First-principles data

## ZrIBr (C2/m)
r2SCAN+rVV10 results
hole DOS mass: 1.50 m0
energy separation between the highest and second-highest valence bands at the VBM k-point: 0.47 eV
closest approach in energy of the top valence band to the next lower band around the VBM: 0.27 eV
contrast between electron and hole directions: 18.5
heavier-carrier mean m*: 1.15 m0

## Zn3PI3 (R3m, No. 160)
GGA-PBE results
cell volume per atom: 31.4 Å³/atom

## sodium scandium sulfide (NaScS2) (R3m, No. 160)
r²SCAN results
ε_inf: 5.47

## Tl2(BH4)Br (R3m, No. 160)
r2SCAN+rVV10 results
cell volume per atom: 18.4 Å³/atom

## lanthanum thorium phosphide (LaThP2) (P4/mmm, No. 123)
GGA-PBEsol results
density: 7.09 g/cm^3
DOS(E_F): 0.37 per eV per atom

## platinum scandium chloride (PtSc6Cl10) (P-1, No. 2)
r2SCAN+rVV10 results
E_f: -2.07 eV/atom

## Rb2PtH3Br3 (P31m, No. 157)
r2SCAN+rVV10 results
calculated direct band gap: 3.98 eV

## mercury tin chloride (Hg2SnCl6) (C2/m, No. 12)
r2SCAN+rVV10 results
cell volume per atom: 26.6 Å³/atom

## tantalum molybdenum hydride (Ta2MoH2) (C2, No. 5)
GGA-PBEsol results
magnetic moment per atom: 0.00 μB/atom

## BaHf(BO3)2 (R-3, No. 148)
r2SCAN+rVV10 results
remark: without LO-TO splitting
top zone-centre optical mode: 1269 1/cm

## Nb-Fe-Ir compound NbFeIr2 (P4/mmm, No. 123)
r²SCAN results
cell volume per atom: 14.6 Å³/atom

## rubidium vanadium chloride (RbVCl6) (R-3, No. 148)
r2SCAN+rVV10 results
density: 2.91 g/cm^3
ΔE vs. competing phases: 22 meV/atom
cohesive energy E_c: 3.27 eV/atom

## strontium lead sulfide (SrPb2S3) (P-3m1, No. 164)
r²SCAN results
cell volume per atom: 27.1 Å³/atom

## Na2BeSiO4 (I-4)
HSE results
E_f: -2.54 eV/atom

## potassium thallium niobium telluride (KTl2NbTe4) (I-42m, No. 121)
r2SCAN+rVV10 results
E_f: -0.57 eV/atom

## K-Tl compound KTl5 (F-43m, No. 216)
a learned potential, on a structure that the potential relaxed and DFT didn't results
volume of the MLFF-optimized structure without DFT optimization: 30.37 Å³/atom
MLFF formation energy E_form of the MLFF-optimised structure without DFT re-optimisation: -0.024 eV/atom
ΔE_MLIP vs. competing phases (MLIP-relaxed, not DFT-relaxed): 53 meV/atom

## RuOCl2 (Immm), (001) surface
r2SCAN+rVV10 results
valence band maximum below the vacuum level: 6.38 eV

## Cd2OF2 (P-4m2, No. 115)
r2SCAN+D4 results
magnetic moment per atom: 0.00 μB/atom

## Ni2Po2I (R-3m, No. 166)
r2SCAN, from the Fermi surface results
⟨ħω_p⟩: 3.51 eV

## zirconium aluminum antimonide (Zr5AlSb2) (I4/mcm, No. 140)
r2SCAN+rVV10 results
magnetic moment per atom: 0.00 μB/atom

## lead aluminum fluoride (PbAlF5) (P2_1/m, No. 11)
r2SCAN, an upper bound results
E_nonpolar − E_polar: 0.0 meV/atom
polarisation reversal barrier: 0.0 meV/atom

## cubic potassium hexachlorotellurate
HSE results
calculated direct band gap: 3.42 eV

## bismuth gallium oxide (BiGaO3) (Pm, No. 6)
r²SCAN results
E_f: -1.67 eV/atom

## Pb2ZrTiO6 (I4mm)
r²SCAN results
high-frequency dielectric constant ε_∞ (r2SCAN): 6.03
experiment: PbZr0.5Ti0.5O3 (perovskite, P4mm): electronic permittivity = 5.64 (film, spectroscopic ellipsometry)

## Ca-Pd-Tl compound CaPd2Tl (Fm-3m, No. 225)
r²SCAN results
calculated band-gap energy: 0.00 eV

## strontium titanium chloride (SrTiCl6) (P4_2/m, No. 84)
r2SCAN+rVV10 results
E_f: -2.27 eV/atom

## β-bismuth tantalate
HSE results
E_f: -2.25 eV/atom

## CuThNTe (P4/nmm, No. 129)
r²SCAN results
E_f: -1.31 eV/atom

## delafossite CuAlO2 (R-3m)
HSE results
calculated direct band gap: 3.97 eV

## samarium cobalt aluminum oxide (Sm2CoAlO6) (R-3, No. 148), temperature: 300
r2SCAN+U results
largest principal value of the r2SCAN+U BTE lattice thermal conductivity tensor at 300 K: 4.86 W/(m K)
average κ_L at 300 K without isotope scattering (r2SCAN+U, phonon BTE): 4.16 W/(m K)
four-phonon scattering fraction for heat-carrying modes at 300 K from the Boltzmann transport equation with r2SCAN+U: 17 %
MFP above which phonons contribute half of κ_L at 300 K from the Boltzmann transport equation with r²SCAN+U: 14.8 nm

## nickel zirconium silicide (Ni2ZrSi) (P6_3/mmc, No. 194)
r²SCAN results
remark: the magnetic order is undecided
magnetic moment per atom: 0.06 μB/atom

## lithium pyrosilicate (P-42_1m, No. 113)
r²SCAN results
cell volume per atom: 9.5 Å³/atom
experiment: volume = 9.68 Å³/atom (diffraction)